[r2SCAN] Sr₄Ni₅Pd₃Sn₂Ge₆ (Fmm2): heat of formation = -0.54 eV/atom
[r2SCAN] PtInSi (P4/nmm), +0.75% strain applied along the [110] axis: unit-cell parameter a = 4.280 Å, c-axis length = 6.125 Å, density = 10.00 g cm⁻³, mean nearest-neighbour (NN) spacing = 2.582 Å, shortest bond length from Si to its first coordination sphere = 2.455 Å, longest Si bond length in the first coordination shell = 2.455 Å
[r2SCAN] Au₂CdGeSe₄ (Amm2): density = 7.038 g cm⁻³, mean nearest-neighbour (NN) spacing = 2.495 Å, unit-cell parameter a = 4.284 Å, unit-cell edge length b = 8.441 Å, c-axis length = 11.68 Å, average Se-site bond length (4 nearest neighbors) = 2.581 Å
[r2SCAN] zirconium digermanide (P6₂22): single-crystal elastic constant C33 = 320.2 GPa, single-crystal elastic constant C44 = 73.88 GPa, Voigt-Reuss-Hill Poisson ratio ν_VRH = 0.196, longitudinal acoustic velocity (polycrystalline average) = 5.800 km s⁻¹, S-wave velocity of the polycrystalline material = 3.566 km s⁻¹, Θ_D (elastic) = 446.1 K
[HSEsol] RuCo₂CuRh₂Al₆ (Pmm2): cell volume per atom = 12.2 Å³ per atom
[r2SCAN] silicon(IV) oxide (Cc), (001) plane strained biaxially by +1.5%: cell volume per atom = 15.5 Å³ per atom [experimental value: unstrained SiO2 (Cc): volume 14.65 Å³/atom (diffraction)]
[HSE06] LaMnNP (P4/nmm), (001) plane strained biaxially by +3%: calculated E_g = 0.00 eV
[M11-L] alpha-cristobalite germanium(IV) oxide, -2.4% strain applied along the [110] axis: electron band mass = 0.46 m_e